Tl3GaF6 (R-3) | r2SCAN+rVV10 | volume per atom: 17.3 Å3/atom
rhombohedral TiGdC2 (R-3m, No. 166) | GGA-PBE | heat of formation: -0.22 eV/atom
hexagonal Co3Mn (P63/mmc, No. 194) | r²SCAN | heat of formation: 0.08 eV/atom
monoclinic molybdenum pentachloride (C2/m, No. 12) | GGA-PBE | largest atomic magnetic moment: 0.63 μB | Js: 0.06 T | magnitude of the spin polarisation P at the Fermi energy: 100 % | ferromagnetic stabilization energy relative to the lowest competing magnetic order: 0.0 meV per magnetic atom
monoclinic NbSm6Na9O16 (P2/m, No. 10) | r²SCAN | heat of formation: -2.79 eV/atom
orthorhombic Pt5Pd5Ni2Si6 (Amm2, No. 38) | GGA-PBE | net spin moment: 0.00 μB per atom
Sc(OH)3 (R-3) | DD-r2SCANH | DD-r2SCANH minimum direct gap minus fundamental gap: 0.09 eV
C6O2Cl4 (P21/c) | r2SCAN+D4 | volume per atom: 16.7 Å3/atom; vs expt.: volume = 16.71 Å³/atom (123 K, diffraction)
cubic PaRbS3 (Pm-3m, No. 221) | r2SCAN, from the elastic constants | longitudinal sound velocity vl (polycrystalline average): 4.88 km s⁻¹ | vt (polycrystal): 2.67 km s⁻¹ | θD from the elastic constants Cij: 279 K
orthorhombic InAu2Ba (Cmcm, No. 63) | GGA-PBE | density: 9.73 g/cc | signed distance to the hull of all other phases (positive above): 97 meV/atom | cohesive energy (E_coh): 3.12 eV/atom | DOS at the Fermi level: 0.53 per eV per atom
chalcopyrite SnBeAs2 | r²SCAN | calculated band gap: 0.99 eV
orthorhombic OsTh (Cmcm, No. 63) | GGA-PBE | heat of formation: -0.26 eV/atom
tetragonal Bi4Te2O9Br2 (P4mm, No. 99) | r2SCAN+rVV10 | net spin moment: 0.00 μB per atom
hexagonal Rh3Zr (P63/mmc, No. 194) | r²SCAN | heat of formation: -0.71 eV/atom
Ta4W4Mo (P-3m1) | r²SCAN | net spin moment: 0.00 μB per atom
PtSi2As2 (Cc) | r2SCAN+rVV10 | density: 7.24 g/cc | signed distance to the hull of all other phases (positive above): 19 meV/atom | cohesive energy (E_coh): 4.76 eV/atom
K3TaS4 (I-43m) | HSE | calculated direct gap Eg^dir: 3.46 eV
monoclinic MnNiSbO6 (C2/m, No. 12) | r²SCAN | largest atomic magnetic moment: 2.60 μB | Js: 0.51 T | magnitude of the spin polarisation P at the Fermi energy: 100 % | ferromagnetic stabilization energy relative to the lowest competing magnetic order: 13 meV per magnetic atom
trigonal PdCdCl6 (P-31c, No. 163) | r2SCAN+rVV10 | heat of formation: -0.92 eV/atom
monoclinic MnCl2·2H2O (C2/m, No. 12) | r2SCAN+U+rVV10 | largest atomic magnetic moment: 4.21 μB | Js: 0.00 T | ferromagnetic stabilization energy relative to the lowest competing magnetic order: -3 meV per magnetic atom
hexagonal AlSrSbTe4 (P63mc, No. 186) | r²SCAN | volume per atom: 35.6 Å3/atom
cubic double perovskite barium magnesium tungstate | r²SCAN | G-modulus: 82 GPa | E-modulus: 205 GPa
Ba2ThO4 (Pbam) | r²SCAN | calculated band gap: 3.58 eV
Cs4Pb9 (I4mm) | r2SCAN with spin-orbit coupling | Eg (r2SCAN+SOC): 1.01 eV